DFT-PBEsol run on Al1 Si1 Ti3 (Pm-3m) finished: density of electronic states g(E) within roughly 0.2 eV on either side of the Fermi level = 0.815 states/eV per atom
revPBE run on WMoIrPt (Pmm2), -2% uniaxial strain along [001] finished: calculated VBM–CBM gap = 0.0 eV
DFT (r2SCAN) run on 4H-SiC, started as P63mc (form 2) finished: structural energy difference relative to the R3m form = -0.17 meV per atom
DFT (r2SCAN) run on Ca1 Cu3 Zn2 (Cmmm) (remark: doubtful: the k-mesh, or the interpolation on it, may be too coarse) finished: density of electronic states g(E) within roughly 0.2 eV on either side of the Fermi level = 0.437 states/eV per atom
DFT (LDA) run on Bi1 F4 Rb1 (R-3m) finished: bulk modulus B = 62 GPa
DFT-PBE run on O4 Ti1 Zr1 (P2/c), +1% biaxial strain in the (010) plane finished: elastic strain energy = 1.481 meV per atom, average in-plane stress (σxx + σyy)/2 (tensile > 0) = 1.819 GPa
DFT-PBEsol run on Ge1 Pb1 S3 Se1 (P1) finished: mean atomic volume = 27 Å³/atom
rev-vdW-DF2 run on BP (P63/mmc) finished: mean atomic volume = 16 Å³/atom; vs lab value: BP (F-43m): volume = 11.68 Å³/atom (diffraction)